First-principles data

trigonal GaAlP2 (space group P3m1, no. 156), (11-20) slab, film 5.8 angstroms in thickness; revPBE+D3(BJ) (remark: doubtful: it includes the strain energy of another functional's geometry); γ_surf 1.2 J/m2
CdZnSeS (space group I212121); PBE; enthalpy of mixing ΔH_mix from the P-4m2 end members CdZnS2 and CdZnSe2 4.284 meV/atom
InVC2 (space group P63mc), (10-10) surface, 11.8 Å film; PBEsol; γ_surf 1.7 J/m2
fcc cobalt, (111) slab, film 10.2 angstroms in thickness; PBEsol; net spin moment 1.7 μB per atom
CaZrS3 (space group R32); HSE06@PBE; calculated band gap Eg 2.6 eV
3R-molybdenum disulphide, two-dimensional crystal, 4 ML; HSE06@PBE (remark: doubtful); ionisation energy 5.4 eV; vs experimental value: MoS2 (2H monolayer, P63/mmc): ionisation energy 6.02 eV (monolayer, UPS)
trigonal SnSi5C4Ge2 (space group P3m1, no. 156); TPSS; electronic density of states near the Fermi level (within about 0.4 eV) 0.164 states/eV per atom
trigonal HfSTe (space group P3m1, no. 156), two-dimensional crystal, 4 ML; PBE; electronic density of states near the Fermi level (within about 0.2 eV) 0.169 states/eV per atom
triclinic W2SSe3 (space group P-1, no. 2), neutral S vacancy, simulation box of 24 atoms; r²SCAN+D3(BJ); average displacement of first-nearest-neighbor atoms away from the defect site -0.056 angstrom; largest displacement of a host atom 0.105 angstrom
RhCo, (100) surface slab, film thickness ca. 8 Å, {0001} surface in the underlying hexagonal setting, Ru substitution at the outermost Co positions; r2SCAN; net spin moment 0.8 μB per atom
Pt5InAs (space group P4/mmm), neutral Pt-on-As antisite, 28-atom cell, from the pure elements; SevenNet-l3i5 (machine-learned potential); formation energy 1.7 eV
tetragonal SnCuO2 (space group P4mm, no. 99); optB86b-vdW+U; calculated band gap Eg 0.0 eV